Formula	Space group	Case	Theory	Result	experimental value
TiReTe4	P-6m2	-	PBE	calculated band gap 0.00 eV	-
FeCoPtNi	Pmmm	at 6 GPa	WC	net moment 1.37 μB per atom	FeCoPtNi (alloy, Fm-3m) at ambient pressure: saturation moment per atom 1.452 μB (50 K, isothermal magnetization)